{"formula": "FeCo2Pt", "sg": "P4/mmm", "xc": "r²SCAN", "density [g/cm³]": 12.30, "energy above competing phases [meV/atom]": 49, "cohesive energy [eV/atom]": 5.11, "states at Fermi level [per eV per atom]": 0.72}
{"formula": "Tm₃O₃(BO₃)", "sg": "P2₁/m, #11", "xc": "PBE", "density [g/cm³]": 8.26}
{"formula": "Sr₂ZrGeO₆", "sg": "P6₃/mmc, #194", "xc": "r²SCAN", "density [g/cm³]": 5.55, "cohesive energy [eV/atom]": 6.04}
{"formula": "Gd₂ZnSb₄", "sg": "P4̄m2, #115", "xc": "r2SCAN+rVV10", "density [g/cm³]": 7.84, "energy above competing phases [meV/atom]": -2, "cohesive energy [eV/atom]": 3.86, "states at Fermi level [per eV per atom]": 0.32}
{"formula": "CaOs₂Si₂", "sg": "I4/mmm, #139", "xc": "PBE", "volume [Å³ per atom]": 17.2}
{"formula": "PbTi₂O₆", "sg": "P3̄1m, #162", "xc": "r2SCANh", "calculated least direct gap [eV]": 2.76, "density [g/cm³]": 6.53, "energy above competing phases [meV/atom]": 20}
{"formula": "Ca₂SiO₄", "sg": "P3̄m1, #164", "xc": "r²SCAN", "density [g/cm³]": 2.93, "cohesive energy [eV/atom]": 6.11, "measured": "density = 2.96 g/cm³ (α, 1773 K, X-ray powder diffraction)"}
{"formula": "YOs2Si2", "sg": "I4/mmm", "xc": "r2SCAN+rVV10", "volume [Å³ per atom]": 16.6}
{"formula": "Ni₄IrTe₄", "sg": "Fm3̄m, #225", "xc": "PBEsol", "volume [Å³ per atom]": 20.1}
{"formula": "CsSbF₆", "sg": "Fm3̄m, #225", "xc": "r²SCAN", "volume [Å³ per atom]": 29.3, "measured": "CsSbF6 (R-3): volume = 18.62 Å³/atom (diffraction)"}
{"formula": "Tl₂HgSe₂", "sg": "C2/m, #12", "xc": "r2SCAN+rVV10", "calculated band gap [eV]": 0.82}
{"formula": "BaInPbH", "sg": "P3m1", "xc": "r²SCAN", "density [g/cm³]": 6.90, "cohesive energy [eV/atom]": 2.94}
{"formula": "MgMnP₂O₇", "sg": "C2, #5", "xc": "r²SCAN", "density [g/cm³]": 3.48, "energy above competing phases [meV/atom]": -4, "cohesive energy [eV/atom]": 5.43}
{"formula": "LiCa2Cd2Tl", "sg": "Cmcm", "xc": "r²SCAN", "volume [Å³ per atom]": 25.1}
{"formula": "KVF₆", "sg": "Fm3̄m, #225", "xc": "PBE", "volume [Å³ per atom]": 22.7}
{"formula": "KVO₃", "sg": "Pbcm, #57", "xc": "PBE", "net magnetic moment [μB per atom]": 0.00}
{"formula": "MnRhCuSb", "sg": "F-43m", "xc": "r²SCAN", "formation energy [eV per atom]": -0.20}
{"formula": "La₂Cu₂Cd", "sg": "P4/mbm, #127", "xc": "r²SCAN", "density [g/cm³]": 7.11, "energy above competing phases [meV/atom]": 13, "cohesive energy [eV/atom]": 3.60, "states at Fermi level [per eV per atom]": 0.87}
{"formula": "LuO(OH)", "sg": "P6₃mc, #186", "xc": "r2SCAN+D4", "formation energy [eV per atom]": -2.69}
{"formula": "Li3ZnH5", "sg": "I4/mcm", "xc": "PBE", "calculated band gap [eV]": 3.09}
{"formula": "MgSeO₄", "sg": "Pnma, #62", "xc": "r²SCAN", "density [g/cm³]": 3.73, "energy above competing phases [meV/atom]": -68, "cohesive energy [eV/atom]": 4.17}
{"formula": "TiCoSn", "sg": "F4̄3m, #216", "case": "double counting: fixed, kelvin: 600", "xc": "PBEsol+DMFT at 600 K with a fixed double counting", "magnetic ions' share of the states at the poorer edge of the gap by DMFT, taken as 0 if there is no gap or a wide band sets it [%]": 0.0}
{"formula": "FeCo₂As", "sg": "Fm3̄m, #225", "xc": "r²SCAN", "net magnetic moment [μB per atom]": 1.64}
{"formula": "TiCr₂", "sg": "R3̄m, #166", "xc": "r²SCAN", "calculated band gap [eV]": 0.00}